Simulation summary

## GaAlPSb (Pmm2, #25)
r²SCAN results
cell volume per atom: 24.5 Å3/atom

## Nb3Cu2Al (P4/mmm)
PBEsol results
cell volume per atom: 15.1 Å3/atom

## Ba$_2$CN$_2$Br$_2$ (C2/m, #12), -1% biaxial strain in the (001) plane
PET-MAD-S 1.6+D3(BJ) (machine-learned potential) results
cell volume per atom: 26.2 Å3/atom

## AlB2-type TaB2 (P6/mmm)
r²SCAN results
cell volume per atom: 9.1 Å3/atom
observed: volume 8.93 Å³/atom (diffraction)

## In$_3$PSb$_2$ (P3m1, #156)
PBEsol results
cell volume per atom: 31.4 Å3/atom

## Al3Cu3NbTa (P4mm, #99)
r²SCAN+SOC results
cell volume per atom: 14.6 Å3/atom

## Sr$_2$H$_3$Br (P$\bar{3}$m1, #164)
HSE06 results
cell volume per atom: 18.1 Å3/atom

## ordered MgTe$_{0.25}$Se$_{0.75}$ (Pm$\bar{3}$m, #221), +1% biaxial strain in the (111) plane
PBEsol+D3(BJ)-ATM results
cell volume per atom: 21.2 Å3/atom